First-principles data

| compound | space group | system | theory | remark | result | expt. |
|---|---|---|---|---|---|---|
| Al3 Be1 Hf1 Sc1 | R-3m, No. 166 | - | r2SCAN | - | heat of formation -0.4 eV per atom | - |
| Ba1 Bi8 La7 | Fm-3m, No. 225 | - | r2SCAN | - | r2SCAN logarithmically averaged phonon energy ħω_log 9.6 meV; product λ⟨ω²⟩ of EPC constant and mean square phonon frequency 21 meV² | - |
| In1 O4 V1 | I4_1/amd, No. 141 | - | r2SCAN | without LO-TO splitting | top zone-centre optical mode 927 cm⁻¹ | In1 O4 V1 (Cmcm): highest zone-centre phonon = 918 cm⁻¹ (Raman) |
| P2 Pt1 Si3 | P1, No. 1 | - | r2SCAN+rVV10 with independent particles and HSE06's gap | - | electronic contribution to the relative permittivity at the independent-particle level 15.07; difference in optical absorption threshold between polarizations 0.04 eV; maximum theoretical power conversion efficiency (PCE) of a solar absorber layer 500 nm thick 13.4 %; α(589 nm) 12.14 per μm | - |
| Li2 S3 Ti1 | C2/c, No. 15 | - | r2SCAN+rVV10 | - | total magnetic moment per atom 0.0 Bohr magnetons per atom | - |
| CaCu5-type LaNi5 | P6/mmm | - | PBEsol | - | volume 14 A^3/atom | volume = 14.46 Å³/atom (diffraction) |
| In1 Pd5 Si1 | P4/mmm, No. 123 | - | r2SCAN | - | phonon-limited resistivity at 300 K along the most conductive direction (r2SCAN) 7.38 μΩ-cm; maximum-to-minimum directional resistivity ratio from the r²SCAN functional 1.06; phonon-limited resistivity at 77 K from the Ziman formula (r2SCAN) 1.37 μΩ-cm; r2SCAN phonon-limited TCR at 300 K 0.36 % per K; electron mean free time in the Drude model at 300 K 23.0 fs; Drude plasma frequency calculated with r2SCAN 5.26 eV | - |
| F6 K2 Mg1 Pd1 | I4/mmm, No. 139 | no spin | rev-vdW-DF2 | - | heat of formation -2.6 eV per atom | - |
| Au1 I2 K1 | I-42m, No. 121 | - | r2SCAN+rVV10 | - | heat of formation -0.8 eV per atom | - |
| Pt1 Y2 Zn1 | Fm-3m, No. 225 | - | r2SCAN | - | crystal density 8.39 g/cm^3; formation energy with respect to competing phases 41 meV/atom; energy of cohesion 4.69 eV per atom; density of states at the Fermi energy 0.45 per eV per atom | - |
| K3BC2N2 | Cm | - | r2SCAN | without LO-TO splitting | top zone-centre optical mode 1934 cm⁻¹ | - |
| Cl1 S2 Sb1 Sr1 | Pnma, No. 62 | - | r2SCAN+rVV10 | - | total magnetic moment per atom 0.0 Bohr magnetons per atom | - |